First-principles data

Compound; Symmetry; System; experiment; Functional; Calculated E_g (direct) [eV]
hexagonal-diamond Ge; P63/mmc; (10-10) surface, 10.4 Å film, hydrogen-capped; -; HSE06; 1.413
Ge2N2O; Cmc21, #36; -; -; HSE06@PBE; 4.001
β-silicon nitride(0001) surface; -; film thickness 5.9 Å; bulk Si3N4 (cubic spinel, Fd-3m): band gap 4.8 eV (powder, soft X-ray absorption and emission spectroscopy); PW91; 2.266
anhydrite II (calcium sulfate); -; -; -; r2SCAN; 7.421
silver aluminate(11-20) surface; P63/mmc, #194; film thickness 5.8 Å; -; PBEsol; 1.550
GeTe; -; (11-20) film, about 13 Å thick, with Cd for the outermost Ge; -; LDA; 0.880
orthorhombic LaScO3; Pnma; (100) surface, 5.8 Å film; bulk LaScO3 (Pnma): band gap 6.0 eV (onset of optical conductivity); r2SCAN+D3(BJ); 3.953
cadmium selenide; -; thin film exposing the (110) face, ≈13 Å thick, Se → Te substitution at the outermost Se sites; -; HSE06@PBE; 1.537
Cd2PI(11-20) surface; P3m1, #156; film thickness 6.5 Å; -; HSE06@PBE; 2.284
BiSbSeTe2; C2/m, #12; 2D sheet, 2 layers thick; -; HSE06@PBE; 0.869
NaSrP; P-62m; (10-10) surface, 20.0 Å film; -; PBE0@PBE; 1.871
CuPt-ordered In0.5Ga0.5P(11-20) surface; -; film thickness 8.0 Å; bulk In0.5Ga0.5P (CuPt-ordered, R3m): band gap 1.85 eV (298 K, ordered alloy, smallest gap observed); r2SCAN; 1.945
K2PbSiTe4(010) surface; C2/m, #12; film thickness 6.3 Å; -; WC; 0.158
SiC; P-6m2; (11-20) surface, 7.7 Å film; bulk SiC (cubic, F-43m): smallest direct gap 6.0 eV (300 K); HSE03; 1.455
cristobalite-like boron arsenate(100) surface; -; film thickness 4.6 Å; -; PBE+D3(BJ); 2.841
CdZrCSe; P3m1; (11-20) surface, 4.0 Å film; -; r2SCAN; 1.456
thortveitite (scandium disilicate); C2/m, #12; (110) slab, film thickness 10.3 Å; -; PBE; 4.166
Janus SnSSe; P3m1, #156; 2D sheet, 4 layers thick; -; HSE06@PBE; 1.488
GeSiO4; P-421m; (100) surface, 8.5 Å film; -; PW91; 3.175
WMoTe4; Pmma; sheet, 3 layers; -; HSE06@PBE; 1.405
CdHgSeTe; R3m; (11-20) surface, 6.7 Å film; -; HSE06+D3(BJ); 1.688
Ba3GaN3; -; (0001) film, about 8 Å thick (on the ordered crystal's own axes); -; HSE06; 1.529
ordered CdSe0.5Te0.5(11-20) surface; P3m1, #156; film thickness 4.4 Å; -; LDA; 2.126
InSbSeTe2; R3m, #160; 2D sheet, 3 layers thick; -; HSE06; 0.935